Simulation summary

rhombohedral AcMo6Se8 (R-3)
functional: r²SCAN
remark: the magnetic order is undecided
largest atomic moment: 0.07 μB
magnetisation: 0.03 T
size of the spin polarisation at Fermi level: 22 %
lead of parallel spins over the best other order: 2 meV per magnetic atom

orthorhombic Mg2ZrSn2Se8(010) (P2_12_12_1)
functional: r²SCAN
surface energy: 0.23 J/m2

hexagonal Hf5Pd3(10-10) (P6_3/mcm)
functional: r²SCAN
surface energy: 1.90 J/m2

monoclinic NaCaNd3GeS4(20-3) (Cm)
functional: r²SCAN
remark: may be polar
surface energy: 0.58 J/m2

Li7Mg8Zn18Ga7O40 (P1)
functional: HSE
calculated least direct gap: 3.34 eV

cubic Cs3Ge13Si4 (Fd-3m)
functional: r²SCAN
volume: 24.6 Å³/atom

cubic ThPt3(211) (Pm-3m)
functional: r²SCAN
surface energy: 1.53 J/m2

tetragonal Sn2GeO6 (P-42_1m)
functional: HSE
calculated band gap: 2.79 eV

RhIn2 (Fddd)
functional: r²SCAN
net moment: 0.00 μB/atom

trigonal TiAsS2 (P-3m1)
functional: r²SCAN
energy of formation: -1.12 eV/atom

cubic palladium disulfide (Fd-3m)
functional: HSE
calculated band gap: 1.20 eV
expt.: PdS2 (Pbca): band gap 0.7 eV

hexagonal CaAu3Cd2 (P6_3/mmc)
functional: r²SCAN
net moment: 0.00 μB/atom

Cs20ReAs3S16F8 (Amm2)
functional: r²SCAN
remark: the magnetic order is undecided
net moment: 0.04 μB/atom

orthorhombic CoScO3(102) (Pnma), spin-unpolarized
functional: r²SCAN
surface energy: 2.07 J/m2

orthorhombic cadmium titanium oxide (Pnma)
functional: HSE06+D3
calculated least direct gap: 3.81 eV
density: 6.49 g/cm³
expt.: band gap 2.8 eV (powder, diffuse reflectance), density 6.5 g/cm³ (orthorhombic, 298 K)

monoclinic In5Al7O18 (Cm)
functional: a search for surface states (r²SCAN)
remark: a learned potential puts a cut that couldn't be used 1.26 J/m² lower
calculated reach of filled surface states into the gap: 0.94 eV
calculated reach of empty surface states into the gap: 0.55 eV

rhombohedral Rb4Hf3Te8 (R-3m)
functional: r²SCAN+rVV10
energy of formation: -1.05 eV/atom

Hf4Si5Se (Cmcm)
functional: r²SCAN
bulk modulus: 135 GPa

orthorhombic Sc5As4Se (Immm)
functional: r²SCAN
remark: 99% if the elements aren't told apart
share of the equilibrium shape on its main form of face: 65 %

monoclinic Co3Si4O10Cl2 (C2/m)
functional: r²SCAN+U+rVV10
remark: the magnetic order is undecided
net moment: 0.47 μB/atom

cubic Na2LiY2B3N6 (Pn-3m)
functional: r²SCAN
energy of formation: -1.17 eV/atom

orthorhombic TiV2C2 (Fddd)
functional: r²SCAN
volume: 10.9 Å³/atom

Na4Sb2O5 (P-1)
functional: r²SCAN
energy of formation: -1.67 eV/atom

Sr16UTa6TcO24N8 (P1)
functional: r²SCAN
largest atomic moment: 1.55 μB
lead of parallel spins over the best other order: -34 meV per magnetic atom

triclinic Ga(OH)2F (P-1)
functional: r²SCAN
density-of-states mass of the electrons: 0.42 mₑ
density-of-states mass of the holes: 12.66 mₑ
electrons' least distance to the next band, among the states near their edge: 4.22 eV
electron mass in the lightest direction: 0.41 mₑ
electron mass in the heaviest direction: 0.44 mₑ
distance from the electrons' edge to the other spin's: 0.00 eV

tetragonal Cs2KNbF6 (I4/mmm)
functional: r²SCAN
volume: 19.9 Å³/atom

hexagonal MgTaN2 (P6_3/mmc)
functional: r²SCAN
volume: 10.3 Å³/atom

cubic FeIrAl2(311) (Fm-3m)
functional: r²SCAN
work function: 4.31 eV

tetragonal Ni3Sn8 (P4/mmm)
functional: r²SCAN
volume: 21.7 Å³/atom

tetragonal CsTa9GaTe4 (P4/mmm)
functional: r²SCAN
net moment: 0.00 μB/atom

tetragonal stannous oxide, H interstitial defect (H_i)
functional: the study of a defect (r²SCAN+rVV10, against HSE06's band edges)
defect's formation energy in mid-gap, under the growth that favours it: 1.88 eV

Pt5PbBi (I4/mmm)
functional: DFT-LDA
energy of formation: -0.10 eV/atom